Calculated properties

| compound | symmetry | system | experiment | functional | remark | result |
|---|---|---|---|---|---|---|
| isolated Co⁰–Hg⁰ atom pair | - | lowest electronic state found, relative to the separate atoms | - | scalar-relativistic LDA | not checked against measurements | interaction energy (2.4 Å apart) -0.828 eV |
| CH3NC adsorbed on Ni-terminated δ-Ni2Si(100) (axes b < a < c) | - | - | - | optB88-vdW//rev-vdW-DF2 | the same calculation in rev-vdW-DF2 missed its lab check | formation energy (against CH4(g), NH3(g) and H2(g)) 2.40 eV |
| monoclinic HfO2 | P21/c | S on O's site next to interstitial F, charge -1, on the O site with 3 Hf at 2.04 to 2.14 Å | - | r2SCAN meta-GGA | - | Bader charge of O (one atom 3.1 Å from the defect's centre) -1.29 e; Bader charge of O (mean over 2 atoms 3.2 Å from the defect's centre) -1.35 e; Bader charge of O (mean over 2 atoms 3.4 Å from the defect's centre) -1.31 e; Bader charge of Hf (one atom 3.6 Å from the defect's centre) 2.67 e; Bader charge of Hf (one atom 3.7 Å from the defect's centre) 2.62 e; Bader charge of O (one atom 3.8 Å from the defect's centre, the lower in value of 2 sorts there) -1.35 e |
| Ga2O3 in the amorphous phase | - | O atom (bonded to 4 Ga; 2.96 Å from the defect) at an O vacancy holding one H (charge +1; as H on metal; the missing O was bonded to 3 Ga; nearest metals Ga at 1.9 Å, Ga at 2.2 Å, Ga at 2.3 Å, Ga at 3.3 Å and Ga at 3.7 Å) | - | LAK on r²SCAN geometries | such values missed their lab check; a learned potential made the glass | quadrupole coupling C_Q of ¹⁷O 2.41 MHz |
| gas-phase dissociative electron attachment e⁻ + Si(nPr)Cl2 → Si(nPr)Cl⁻ + Cl | - | - | - | PBE0-D3(BJ)//ωB97X-D3(BJ) | not checked against measurements | thermochemical threshold energy at 0 K 2.54 eV |
| H–Si(100)(2×1) with one Si–H bond per dimer atom | - | Nb atom (bonded to H and 5 Cl) of intact adsorbed NbCl5, coverage 0.85 per nm² | - | PBEsol ΔSCF on r²SCAN+rVV10 geometries | not checked against measurements; less sure, as electrons probably drifted into a level that the hole pulls down; less sure for a transition metal in a compound | core-level Nb 3d5/2 binding-energy shift (relative to Nb bonded to 5 Cl in gaseous NbCl5) -2.44 eV |
| sulfur atom replacing hafnium in a free-standing 1T-HfS2 monolayer | - | - | - | r²SCAN+rVV10 | not checked against measurements | formation energy when neutral (from α-S and hcp Hf) 7.08 eV; formation energy when neutral (Hf-rich) 9.69 eV; formation energy when neutral (S-rich) 1.87 eV |
| amorphous In-Ga-Zn-O (In:Ga:Zn = 2:1:1) | - | 36 In atoms, defect-free, quenched sample 6 | - | r2SCAN meta-GGA | not checked against measurements; a learned potential made the glass | standard deviation over atoms of the initial-state In 1s shift 0.29 eV; lowest initial-state In 1s binding-energy shift (relative to their mean) -0.73 eV; highest initial-state In 1s binding-energy shift (relative to their mean) 0.46 eV |
| alpha-stannous oxide | P4/nmm | substitutional lanthanum on the tin site (La_Sn) | - | DD-RSH-CAM | a further charge may be stable; this method missed its lab check | highest stable charge 1 e; lowest stable charge 0.00 e |
| W adatom (single) on W(110), top layer W_3Ge in composition | - | - | - | RPBE | the same calculation in r2SCAN+rVV10 missed its lab check on metal adatoms; the added element's arrangement is assumed | adsorption energy from the free atom (negative if bound) -5.476 eV |
| solid Cu2(C6H8)(hfac)2 (C6H8 has SMILES C=CC#CCC) | - | molecular crystal, space group Aea2, 4 formula units per primitive cell, an ordered model of a disordered crystal | - | r²SCAN-D4//rev-vdW-DF2 | the same calculation in rev-vdW-DF2 missed its lab check on differences between like compounds | static sublimation energy (no vibrations) 140.9 kJ/mol; sublimation enthalpy at 298 K (estimated as the static energy minus 2RT) 135.9 kJ/mol; D4 dispersion part of the static sublimation energy 82.6 kJ/mol |
| N2O/NiAl(110), clean surface | - | coverage 1.08 per nm², reacted: split into N2 (on Ni) and O (on Al and Ni), 1 N-O bond opened | - | vdW-DF2 | the same calculation in r2SCAN+rVV10 missed its lab check; other products may be lower | reactive adsorption energy from the gas (negative if exothermic) -4.08 eV |
| NH2NH adsorbed on Mo(110) already carrying 8.0 O adatoms per square nanometre | - | 1.12 nm² cell | - | rev-vdW-DF2 | - | shortest bond from adsorbate N to surface Mo 2.13 Å; N-H bond length within the adsorbate 1.03 Å; N-N bond length within the adsorbate 1.44 Å |
| third transition state in the aqueous cleavage of the Sn-O bond of Sn(OH)3-OZn(OH)(H2O)2 (a cluster model of an oxide of In, Ga, Zn or Sn, such as IGZO or ITO) by HF | - | 3 further explicit waters, etchant at 1 mol/L, a path on which the metal first binds the new group; at this point: Sn-O breaks | - | B3LYP-D4/C-PCM | - | Sn-O distance (bond to the leaving group) 3.329 Å; magnitude of the imaginary frequency 70 cm-1 |
| surface reaction CH3OH_ads → CH3_ads + OH_ads at the Co/Si-terminated (100) surface of CoSi | - | - | - | r²SCAN+rVV10//rev-vdW-DF2 | not checked against measurements; the energy of spin polarization is rev-vdW-DF2's; the slab's lower magnetic state isn't used | reaction energy (each species adsorbed separately) -1.20 eV |
| Si–N bond-breaking reaction between H3PO4 and Si(NH2)2F-NHSiH3 (silicon nitride in the cluster approximation) under aqueous conditions | - | 3 further explicit waters, etchant at 1 mol/L, associative path | - | r²SCAN-D4/SMD//B3LYP-D4 | this method missed its lab check; the change with temperature is unreliable; probably overstates the barrier, as another protonated group would leave first; ωB97M-V's Si-N barriers are far below those from measured etch rates | log10 of the Eyring rate per bond in s⁻¹ (80 °C, 1 mol/L of etchant) 8.9; log10 of the Eyring rate per bond in s⁻¹ (160 °C, 1 mol/L of etchant) 9.3 |
| an O vacancy with added 2 H near the interface of amorphous SiO2 on amorphous InGaZnO4 (model 2) | - | 6.6 Å into the amorphous InGaZnO4 from interface 1 | - | HSE06 hybrid DFT | one site in one model; a nearby site is lower; a lower state of another sort isn't counted; a lower structure may be missing; the passivant doesn't stay bonded at the defect; binding against interstitial H probably comes from the glass's unlike sites, not an attraction; includes a wider rearrangement of the stack; an unsure charge correction; not checked against measurements | binding energy (positive if bound) relative to 2 separate atoms of interstitial H 5.0 Å into the amorphous InGaZnO4 (Fermi level at mid-gap of amorphous InGaZnO4) 3.59 eV |
| substitutional F at the O site in amorphous InGaZnO4 | - | at an O site originally bonded to In at 2.06 Å, Zn at 2.16 Å, In at 2.21 Å, In at 2.24 Å, Fermi level at the conduction band minimum, against ½F2 and ½O2 | - | HSE06 hybrid DFT | a learned potential made the glass; not checked against measurements; one site in one model; includes a lasting rearrangement of the glass | formation energy (charge -1) 1.77 eV |
| HF on the (0001) surface of low quartz, α-SiO2, with 9.7 F per nm² | - | coverage 0.70 per nm², intact | - | RPA@PBEsol//r²SCAN+rVV10 | not checked against measurements | adsorption energy (negative if bound) -0.19 eV |
| Ge–O bond cleavage in Ge(OH)2F-OSiH3, a cluster model of oxidized SiGe, via acidic hydrolysis with H3O⁺ in aqueous solution | - | 3 further explicit waters, etchant at 1 mol/L, associative path | - | ωB97M-V/C-PCM//B3LYP-D4 | this method missed its lab check; probably too high, as the hydronium must stay beside the bond | Gibbs energy of the reactant complex relative to the separated reactants (25 °C) 40.5 kJ/mol; Gibbs energy of the first transition state relative to the separated reactants (Ge-O forms, 25 °C) 47.5 kJ/mol; Gibbs energy of the first intermediate relative to the separated reactants (adduct, 25 °C) 41.8 kJ/mol; Gibbs energy of the second transition state relative to the separated reactants (2 H transfers, 25 °C) 57.7 kJ/mol; Gibbs energy of the second intermediate relative to the separated reactants (adduct, 25 °C) 53.7 kJ/mol; Gibbs energy of the third transition state relative to the separated reactants (Ge-O breaks, 25 °C) 57.3 kJ/mol |
| gas-phase dissociative ionization e⁻ + SiMe2(OEt) → SiMe(OEt) + CH3⁺ + 2 e⁻ | - | - | - | PBE0-D3(BJ)//ωB97X-D3(BJ) | not checked against measurements | thermochemical threshold energy at 0 K 12.32 eV |
| V_O near the m-HfO2(001)/a-SiO2 interface | - | 5.9 Å into the monoclinic HfO2 from interface 2, at a site bonded to 3 Hf | - | HSE06 hybrid DFT | one site in one model; this method missed its lab check | transition level above valence band of amorphous SiO2 (+1/0) 4.77 eV; transition level below conduction band of amorphous SiO2 (+1/0) 2.70 eV; transition level above valence band of monoclinic HfO2 (0/-1) 5.40 eV; transition level below conduction band of monoclinic HfO2 (0/-1) 0.28 eV; transition level above valence band of amorphous SiO2 (0/-1) 6.00 eV; transition level below conduction band of amorphous SiO2 (0/-1) 1.48 eV |
| 4H-silicon carbide | - | oxygen–boron complex (O_i–B_C), 4H polytype, charge +2, spin 1/2, on the quasi-cubic site of C, about Cs symmetry, nucleus: Si with 4 C at 1.88 to 1.90 Å, 2.91 Å from the atom with the most spin | - | DD-PBE0 on HSE06 geometries | the isotropic part lacks core polarization | isotropic ²⁹Si hyperfine coupling a 6.84 MHz; axial ²⁹Si hyperfine coupling b (A∥ = a + 2b) -2.35 MHz |
| formation of [Mn(HO2)2(H2O)4]⁺ from [Mn(HO2)(H2O)5]²⁺ and HO2⁻ with release of H2O in aqueous solution | - | ligand, in any protonation state: peroxide | - | r²SCAN-D4/SMD//B3LYP-D4 with no outer waters | the same calculation in ωB97M-V/SMD missed its lab check; the method's mean absolute error on like measurements is 8.8 log units; spin-contaminated | log10 of the binding constant at 25 °C 20.8 |
| SiClCH2CHCH2(a) → CH2CHCH2(a) + SiCl(a) at the Si-terminated CoSi2(111) surface | - | - | - | optB88-vdW//rev-vdW-DF2 | not checked against measurements | reaction energy (each species adsorbed separately) 0.23 eV |
| CH2CCHC adsorbed on Ru(10-11) | - | - | - | optB88-vdW//rev-vdW-DF2 | the same calculation in rev-vdW-DF2 missed its lab check | formation energy (against CH4(g) and H2(g)) 3.14 eV |
| zinc blende boron arsenide | - | substitutional antimony on the boron site (Sb_B), charge 0 | - | r2SCAN meta-GGA | such values missed their lab check | initial-state As 3d binding-energy shift from the perfect crystal (mean over 3 atoms 2.5 Å from the defect's centre) 0.21 eV; initial-state As 3d binding-energy shift from the perfect crystal (one atom 2.7 Å from the defect's centre) -0.54 eV |
| the gas-phase dissociative electron attachment e⁻ + AuBr2 → AuBr + Br⁻ | - | - | - | B2GP-PLYP-D3(BJ)//ωB97X-D3(BJ) | not checked against measurements; includes a large, rough spin-orbit shift | thermochemical threshold energy at 0 K -1.04 eV |
| TiSi2 | Fddd | free-standing 1.07 nm thick (001) film, with a the shortest axis and c the longest, 5 atomic layers, with 5.1 F atoms/nm² adsorbed in an ordered layer on the top face | - | r2SCAN meta-GGA | - | height of F above the film's highest atom 1.80 Å; shortest distance from adsorbed F to Ti 1.80 Å |
| EI fragmentation pathway PtCl + e⁻ → Pt⁺ + Cl + 2e⁻ (gas phase) | - | - | - | CCSD(T)//ωB97X-D3(BJ) | not checked against measurements | thermochemical threshold energy at 0 K 12.11 eV |
| Si0.5Ge0.5(100)-(2×1) slab with every dimer atom bonded to a single F | - | etch step (*Ge)2(*GeF)SiF + F2(g) → (*Ge)2SiF2 + *GeF2 (F2 breaking the Si-Ge dimer bond), at a site where one Si atom starts bonded to F at 1.59, Ge at 2.38, Ge at 2.39, Ge at 2.46 Å, 1.22 nm² cell | - | RPBE//r²SCAN+rVV10 | not checked against measurements; one random arrangement of the alloy | reaction energy (from the separated reactants to the product) -6.51 eV |
| orthorhombic iridium monosilicide(001) surface | Pnma | outer planes as cut: Si/Ir/Ir/Si at depths of 0.0/0.9/1.4/2.3 Å, axes: 5.6 × 3.3 × 6.3 Å | IrSi (Pnma): work function = 5.08 eV (photoemission in UHV) | r²SCAN+rVV10//rev-vdW-DF2 | not checked against measurements | work function 4.9 eV |